Simulation summary

Crystal & Space group & Case & Functional & Remark & Result & expt. \\
\hline
Tl$_{2}$Ni$_{3}$IrTe$_{6}$ & P$\bar{3}$m1, No. 164 & - & r2SCAN+rVV10 & - & magnetic moment 0.00 μB/atom & - \\
Tl$_{2}$BiInSe$_{4}$ & R$\bar{3}$m, No. 166 & - & r²SCAN & - & D$_{calc}$ 7.58 g cm⁻³; E$_{compound}$ − E$_{competing}$ phases 22 meV/atom; E$_{coh}$ 2.94 eV/atom & - \\
Ba$_{4}$ZnGa$_{12}$Sn$_{4}$P$_{6}$ & I$\bar{4}$3m, No. 217 & (100)-oriented surface & r²SCAN & - & γ$_{surf}$ 0.81 J/m^2 & - \\
CuPdSe$_{2}$Cl & Pnma, No. 62 & - & r2SCAN+rVV10 & - & formation energy from the elements -0.45 eV/atom & - \\
brownmillerite-type Sr$_{2}$Fe$_{2}$O$_{5}$ & Ima2, No. 46 & - & r²SCAN & - & bulk modulus K 128 GPa & - \\
AlN & P6122 & - & HSE06 & - & theoretical minimum direct band gap 1.95 eV & AlN (F-43m): smallest direct gap = 5.93 eV (film, spectroscopic ellipsometry) \\
InGa$_{4}$N$_{5}$ & I$\bar{4}$m2, No. 119 & - & r²SCAN & - & formation energy from the elements -0.49 eV/atom & - \\
CdZn$_{3}$Sb$_{8}$ & P2$_{1}$, No. 4 & temperature: 600, bands: hse06, doping: 19 & Boltzmann transport at a constant relaxation time (r2SCAN's bands fitted to HSE06's, with spin-orbit coupling) & - & CRTA Seebeck coefficient α at n$_{h}$ = 10¹⁹ cm⁻³ and T = 600 K 340 uV/K; hole conductivity effective mass at 600 K and a carrier concentration of 10¹⁹ cm⁻³ 0.83 m_e; N$_{v}$*K* for 10¹⁹ holes/cm³ at T = 600 K 0.8; p-type power factor maximised over carrier concentration at 600 K for a 10 fs scattering time 8.0 μW/(cm K²); best-axis power factor S²σ at optimal hole doping at 600 K for a relaxation time of 10 fs 12.3 μW/(cm K²); p-type power factor anisotropy at 600 K (best-axis peak over worst-axis value at the same doping) 5.8 & - \\
VBO$_{4}$ & I$\bar{4}$, No. 82 & temperature: 300 & Boltzmann equation in PET-MAD, on a structure that the potential relaxed and DFT didn't & - & orientationally averaged κ$_{ph}$ at T = 300 K from the BTE with MLIP force constants 8.12 W/mK; largest principal value of the lattice thermal conductivity tensor at 300 K (machine learning interatomic potential, phonon BTE) 9.03 W/mK; lowest principal lattice thermal conductivity (LTC) at 300 K from a phonon BTE calculation with a machine learning potential (MLP) 6.29 W/mK; max-to-min anisotropy ratio of the phonon thermal conductivity at 300 K from BTE calculations with a machine-learned force field 1.44; mean phonon thermal conductivity κ$_{ph}$ at 300 K for isotopically pure material (Boltzmann transport, machine-learned force field) 8.14 W/mK; MLIP-predicted mean relative line width of the phonon modes at 300 K from the Peierls-Boltzmann equation 3.16 % & - \\
LaBiThO$_{2}$ & I4mm, No. 107 & temperature: 300 & Boltzmann equation in PET-MAD, on a structure that the potential relaxed and DFT didn't & - & orientationally averaged κ$_{ph}$ at T = 300 K from the BTE with MLIP force constants 6.80 W/mK; largest principal value of the lattice thermal conductivity tensor at 300 K (machine learning interatomic potential, phonon BTE) 8.72 W/mK; lowest principal lattice thermal conductivity (LTC) at 300 K from a phonon BTE calculation with a machine learning potential (MLP) 2.98 W/mK; max-to-min anisotropy ratio of the phonon thermal conductivity at 300 K from BTE calculations with a machine-learned force field 2.92; mean phonon thermal conductivity κ$_{ph}$ at 300 K for isotopically pure material (Boltzmann transport, machine-learned force field) 6.81 W/mK; MLIP-predicted mean relative line width of the phonon modes at 300 K from the Peierls-Boltzmann equation 1.10 % & - \\
Hg2In4O2S5Cl2 & Pm & - & Meep, on r2SCAN+rVV10 with the gap of HSE06 & - & wire-grid ER (193 nm) 46.5 dB; transmittance of the wire-grid polarizer at 193 nm 27 % & - \\
Ca$_{2}$PtAg & Fm$\bar{3}$m, No. 225 & spin-orbit: if heavy & Ziman's formula (on r2SCAN's electron-phonon coupling, with PBEsol's spin-orbit correction) & - & r2SCAN phonon-limited temperature coefficient of resistivity α at 300 K with any correction for spin-orbit coupling 0.344 % per K & - \\
Li$_{2}$Cu$_{5}$S$_{5}$ & P6$_{3}$/mmc, No. 194 & - & r2SCAN, from the optical spectrum & - & free-carrier plasma energy 3.18 eV & - \\
InZnCdOF5 & P2_1/c & - & r2SCAN+rVV10 & or more & highest hole effective mass in any crystal direction 50 m_e & - \\
KAu$_{5}$Ga$_{8}$ & P$\bar{3}$m1, No. 164 & (0001)-oriented surface & r²SCAN & - & γ$_{surf}$ 0.44 J/m^2 & - \\
Ba2InPaS6 & P21/c & - & r²SCAN & - & D$_{calc}$ 5.04 g cm⁻³; E$_{compound}$ − E$_{competing}$ phases 0 meV/atom; E$_{coh}$ 4.94 eV/atom & - \\
AgCuMgGeTe4 & I-4 & temperature: 900, bands: hse06, carriers: holes, doping: 19 & strained cells' stresses (r2SCAN) & - & AMSET input longitudinal modulus 69 GPa & - \\
BaTcO$_{3}$ & Pm$\bar{3}$m, No. 221 & temperature: 300 & Boltzmann equation in the hybrid HSE06 & - & average phonon linewidth-to-frequency ratio at 300 K from the Boltzmann transport equation with HSE06 1.46 %; coherence (tunnelling) conductivity normalised to total κ$_{L}$ at 300 K (HSE06 + BTE) 1.87 % & - \\
Sc8O7N & Pmmm & (011) surface & r²SCAN & - & γ$_{surf}$ 1.26 J/m^2 & - \\
Y$_{3}$N$_{2}$ & R$\bar{3}$m, No. 166 & - & r2SCAN+D4 & - & bulk modulus K 102 GPa & - \\
Ba$_{3}$CrO$_{5}$ & P4/ncc, No. 130 & - & r2SCAN+U & - & theoretical minimum direct band gap 1.79 eV & - \\
Ra2AuP & Fm-3m & - & r2SCAN+rVV10 & - & bulk modulus K 40 GPa & - \\
MgIn$_{2}$P$_{4}$ & I$\bar{4}$2d, No. 122 & temperature: 300, grain: 20, mass of: In, mass: 31.0 & Boltzmann equation in r2SCAN+rVV10, with In's mass set to 31 & - & relative coherence contribution to the lattice thermal conductivity at 300 K (BTE, r2SCAN, one element's mass changed) 2.89 %; 4-phonon to total scattering rate ratio τ$_{4ph}$⁻¹/τ$_{tot}$⁻¹ for heat-carrying modes with one element's mass rescaled (phonon BTE, r2SCAN, 300 K) 9.9 %; Λ$_{50}$ at 300 K (phonon BTE, r2SCAN, mass of one element changed) 151.4 nm; r2SCAN phonon thermal conductivity in the a direction at 300 K from Boltzmann transport theory with one element's mass artificially altered 7.90 W/mK; κ$_{L}$ along b at 300 K (r2SCAN, phonon BTE, modified mass for one element) 7.90 W/mK; c-axis lattice thermal conductivity at 300 K from the Boltzmann transport equation in r2SCAN with the atomic mass of one element altered 10.31 W/mK & - \\
rhombohedral YOF & - & - & r²SCAN & - & formation energy from the elements -4.21 eV/atom & formation enthalpy = -1235 kJ/mol (powder, 298 K, oxide melt drop solution calorimetry) \\